Computed values

Crystal & Space group & System & experiment & Functional & Remark & Result \\
\hline
Mg5CuZn4 & P4/mmm & neutral Cu vacancy, 40-atom cell & - & DFT (r2SCAN) & - & mean density of states in a window of roughly ±0.4 eV centred on E$_{F}$ 0.283 states/eV per atom \\
Cu2 O3 Zn1 & Pmmn & (100) facet, d$_{slab}$ = 5.9 Å & - & r2SCAN+rVV10 & - & specific surface energy 1.31 J/m^2 \\
Sc4In3N7 & Imm2 & neutral H interstitial, 28-atom cell, from the pure elements & - & hybrid DFT (HSE06) & doubtful: it includes the strain energy of another functional's geometry & defect formation energy 1.84 eV \\
Pb3 Se1 Sn2 Te4 & I4/mmm & (100) facet, d$_{slab}$ = 8.9 Å & - & hybrid DFT (HSE06) & doubtful: it includes the strain energy of another functional's geometry & specific surface energy 0.19 J/m^2 \\
Al2 Eu1 Ge2 & P-3m1 & - & volume = 22.51 Å³/atom (293 K, diffraction) & DFT-PBEsol & - & mean atomic volume 21.3 Å3/atom \\
Al1 Pt1 Ta1 & F-43m & (110) facet, d$_{slab}$ = 6.4 Å & - & PET-OMat-S (machine-learned potential) & - & specific surface energy 2.19 J/m^2 \\
MnSn4Te5 & I4 & (110) surface, 20.7 Å film & - & r2SCAN+rVV10 & not the ground state & net spin moment 0.50 Bohr magnetons per atom \\
barium yttrium oxide & Cmcm & fluorine-for-oxygen substitution (next to 2 Y), 1 out of 16 & - & SevenNet-0 (machine-learned potential) & - & substitution energy -0.73 eV \\
SnGe5 & Cmc21 & (110) surface, 12.3 Å film, hydrogen-capped & - & revTPSS & - & E$_{vac}$ − E$_{CBM}$ 3.60 eV \\
ordered AgGaS$_{1.5}$Te$_{0.5}$ & C2 & tin-for-gallium substitution, 1 out of 8 & - & r2SCAN-L & doubtful: it includes the strain energy of another functional's geometry & substitution energy 1.52 eV \\
Ge3 La1 Pt1 & P2/m & aluminum-for-germanium substitution (site 2 of 3), x_Al = 8.33% & - & OFR2 & doubtful: the cell isn't fully relaxed & mean density of states in a window of roughly ±0.4 eV centred on E$_{F}$ 0.345 states/eV per atom \\
Ba2 Ni1 P1 & R3m & - & - & DFT-PBEsol & - & enthalpy of formation -0.68 eV/atom \\